DFT results

Experimentally, LiCu2Si (Fm-3m) has a volume of 12.04 Å³/atom (diffraction).
Task: estimate the r2SCAN result for LiCu2Si (Fm-3m).
Answer: average volume per atom 12 Å³ per atom

Q: What does PBEsol give for Sr2RuGa (R3m)?
A: The average volume per atom is 32 Å³ per atom.

Task: estimate the PBEsol result for Pt2Ni2CuRu3 (Fmmm) ((001) plane strained biaxially by -1%).
Answer: average volume per atom 13 Å³ per atom

Task: estimate the PBEsol+U result for TaBiV2O10 (Amm2).
Answer: average volume per atom 16 Å³ per atom

Task: estimate the r²SCAN+SOC result for LaRhP (I4_1md).
Answer: average volume per atom 21 Å³ per atom

Task: estimate the r²SCAN+rVV10+SOC result for MgTlBiCl6 (P312).
Answer: average volume per atom 30 Å³ per atom

Q: What does MACE-MPA-0 (machine-learned potential) give for AgMgCuSe2 (P2/c)?
A: The average volume per atom is 23 Å³ per atom.

Task: estimate the r²SCAN+D3(BJ)-ATM+SOC result for RuO4 (ruthenium tetroxide) (C2/c).
Answer: average volume per atom 15 Å³ per atom

Task: estimate the OFR2 result for MoTiCN (R3m) (at 7.5 GPa).
Answer: average volume per atom 10 Å³ per atom

Q: What does MS1 give for TaFePtPd (I-4m2) (-1% biaxial strain in the (001) plane)?
A: The average volume per atom is 14 Å³ per atom.

Task: estimate the PET-OMAD-S (machine-learned potential) result for In3AlAs2Sb2 (P3m1) (uniaxially strained by +2% along [0001]).
Answer: average volume per atom 30 Å³ per atom

Experiment gives unstrained AgInS2 (I-42d) a volume of 24.16 Å³/atom (diffraction).
Q: What does SevenNet-0 (machine-learned potential) give for tetragonal silver indium sulfide (uniaxially strained by +2% along [100])?
A: The average volume per atom is 25 Å³ per atom.

Q: What does r²SCAN+rVV10 give for H4SnNBr3 (R3)?
A: The average volume per atom is 22 Å³ per atom.

Task: estimate the r2SCAN result for ScPtZn (P-62m).
Answer: average volume per atom 17 Å³ per atom

Task: estimate the r2SCAN result for Pd4Ag (R-3m).
Answer: average volume per atom 15 Å³ per atom

When unstrained ZnTe (F-43m) is measured, the volume is 28.22 Å³/atom (diffraction).
Q: What does PET-MAD-S 1.6 (machine-learned potential) give for ZnTe (zinc telluride) (P6_422) (uniaxially strained by -1.6% along [1-100])?
A: The average volume per atom is 26 Å³ per atom.

In experiments on unstrained Ba2As (I4/mmm), the volume is 38.07 Å³/atom (diffraction).
Q: What does MACE-MPA-0 (machine-learned potential) give for Ba2As (I4/mmm) ((100) plane strained biaxially by +1.5%)?
A: The average volume per atom is 40 Å³ per atom.

Task: estimate the PET-MAD-S 1.6 (machine-learned potential) result for Sr5Se3STe (Cm).
Answer: average volume per atom 31 Å³ per atom

Task: estimate the PBEsol result for NiGa2Se4 (I-4).
Answer: average volume per atom 22 Å³ per atom

Q: What does MACE-MPA-0 (machine-learned potential) give for Mg7Se6Te (R3m)?
A: The average volume per atom is 28 Å³ per atom.

Task: estimate the HSE06 result for Mg2Zn3CdS2Se4 (P1).
Answer: average volume per atom 24 Å³ per atom

Q: What does r²SCAN+D3(BJ) give for Ba4Cl3FAt4 (I-42m)?
A: The average volume per atom is 35 Å³ per atom.

Measurements on PtTe2 (P-3m1) find a volume of 24.43 Å³/atom (diffraction).
Task: estimate the r²SCAN+SOC result for 1T-platinum ditelluride.
Answer: average volume per atom 26 Å³ per atom

Q: What does rVV10 give for Ge2TeSe4S2 (C2)?
A: The average volume per atom is 25 Å³ per atom.